HfTi2Pt4Sb4 [Aem2] by PET-OMat-S (machine-learned potential) → modulus of rigidity (Hill average) 49.16 GPa, modulus of elasticity (Hill average) 129.0 GPa, max. Γ phonon freq. (computed cell) 256.7 cm^-1, energy relative to the ordered I-42m structure -2.888 meV per atom, ν (Hill average) 0.312, polycrystalline longitudinal elastic wave velocity v_l 4.149 km s⁻¹
Cs4CdSc2Cl12 [R-3m] by B3LYP → calculated direct gap E_g,dir 5.321 eV
tantalum(III) nitride [P63/mmc] by PET-OMat-S (machine-learned potential) → atomic volume 10.9 Å3/atom; vs experimental value: TaN (P6/mmm): volume 11.31 Å³/atom (diffraction)
bismuth iridate [Fd-3m], -0.8% [111] uniaxial strain by PET-MAD-S 1.6 (machine-learned potential) → atomic volume 12.6 Å3/atom
CH4N2S [P21/c], at 2 GPa by vdW-DF3-opt1 → calculated direct gap E_g,dir 4.189 eV
CaMoMnP2 [I-4m2], at the lattice parameters of CaCrMnP2 by PBEsol+DMFT → largest screened d-shell local moment in the paramagnetic phase 2.057 μB, instantaneous d-shell moment (maximum over sites) 2.612 μB
ordered Hf0.5Zr0.5TiNiRu [P-4m2] by DFT (PBEsol) → bulk elastic modulus 187 GPa
LaFeO3 [Imma], +1.6% biaxial strain in the (001) plane by HSE06 hybrid DFT → atomic volume 12.4 Å3/atom; vs experimental value: unstrained LaFeO3 (Pnma): volume 12.10 Å³/atom (50 K, diffraction)
Mn2IrCo2PdGa2 [P-4m2], at 2 gigapascals by r2SCAN meta-GGA → density of states within about 0.2 eV of the Fermi energy 0.326 states/eV per atom, spin polarization near the Fermi level 26.83 %, highest spin moment of any atom 3.539 μB
Ca2Fe2Sn2C [C2/m] by PET-OMat-S (machine-learned potential) (remark: without LO-TO splitting) → highest-frequency Γ mode without LO–TO splitting 813 cm^-1
SbS2 [C2/m] by r2SCAN+D3(BJ) → m_h* (harmonic average over directions) 0.499 mₑ
B6As5Sb [Cm], (001) in-plane biaxial strain of +1% by CHGNet 0.3.0 (machine-learned potential) → strain energy E_s 1.201 meV per atom, ⟨σ_∥⟩ (tension positive) 1.325 GPa
Er2CF2 [P-3m1] by r2SCAN meta-GGA → highest spin moment of any atom 2.788 μB
Ba2PrRuO6 [P4/mmm], +1.5% [100] uniaxial strain by HLE17 → highest spin moment of any atom 2.035 μB; vs experimental value: unstrained Ba2PrRuO6 (P21/c): ordered moment 2.2 μB (powder, for Pr, 7 K, neutron diffraction)
Rh2Pt7 [Fmmm] by r2SCAN meta-GGA → density of states within about 0.2 eV of the Fermi energy 1.857 states/eV per atom
HfNi4S4 [I-42m] by DFT (PBEsol) → atomic volume 16.0 Å3/atom
C16H10HgN4O2 [P-1] by HSE06+D3(BJ) (remark: doubtful: the cell isn't fully relaxed) → electron effective mass m* 1.06 mₑ
corundum-type diindium trioxide [R-3c], under +0.75% shear between [0001] and [1-100] by r2SCAN0 → calculated E_gap 3.88 eV; vs experimental value: unstrained In2O3 (corundum type, R-3c): band gap 3.0 eV (approximate)
sodium trichloride [R-3m] by vdW-DF-cx → electron effective mass m* 0.71 mₑ
C2ZnN2 [I-42d], at 12 gigapascals by rVV10 → calculated direct gap E_g,dir 4.331 eV
silver tetrathioarsenate [Pmn21], (100) in-plane biaxial strain of -1% by PET-OMat-S (machine-learned potential) → atomic volume 23.1 Å3/atom; vs experimental value: unstrained Ag3AsS4 (Pmn21): volume 22.33 Å³/atom (diffraction)
Bi2SbGaS6 [R3m], at 1.5 GPa by BEEF-vdW → electron effective mass m* 0.29 mₑ
Sr5N2Se2 [C2/m], at 4 gigapascals by HSE06 hybrid DFT → calculated E_gap 1.66 eV
NpB2Ge [R-3m] by PET-OMat-S (machine-learned potential) → min. optical phonon freq. at Γ (imag. as negative) -116.8 cm^-1
C7H5P [Pc] by HSE06+D3 → calculated direct gap E_g,dir 4.172 eV
Ti6PdIn [Pm-3], at 1.5 gigapascals by HISS → calculated E_gap 0.00 eV
MnCu4ZnGaSn [P4/mmm] by TM → net spin moment 0.47 μB per atom
C18H10F3NO6S4 [P-1], at 1 GPa by optPBE-vdW (remark: doubtful) → m_h* (harmonic average over directions) 6.870 mₑ
Ga2Al3P5 [R3m], +3.6% uniaxial strain along [11-20] by PET-MAD-S 1.6 (machine-learned potential) → strain energy E_s 9.885 meV per atom, uniaxial normal stress (compression negative) 4.292 GPa
AgCuHgSnTe4 [I-4], +3% [100] uniaxial strain, lateral dimensions fixed by PBEsol0 (remark: doubtful: the run may have ended in a false, metastable or unconverged electronic or spin state) → calculated direct gap E_g,dir 0.265 eV
D022 NbPd3 [I4/mmm], (001) in-plane biaxial strain of -1.2% by r2SCAN meta-GGA → unit-cell parameter a 3.858 angstrom, unit cell dimension c 8.134 angstrom, theoretical density 11.31 g/cm^3, average nearest-neighbour interatomic distance 2.728 angstrom, shortest Nb nearest-neighbour distance 2.728 angstrom, distance from niobium to the furthest atom in its first coordination sphere 2.803 angstrom; vs experimental value: unstrained NbPd3 (I4/mmm): a = 3.895, c = 7.913 Å (diffraction)
ZnSnGePAs [P1], (001) in-plane biaxial strain of +2% by PET-OMAD-S (machine-learned potential) → strain energy E_s 5.706 meV per atom, ⟨σ_∥⟩ (tension positive) 2.099 GPa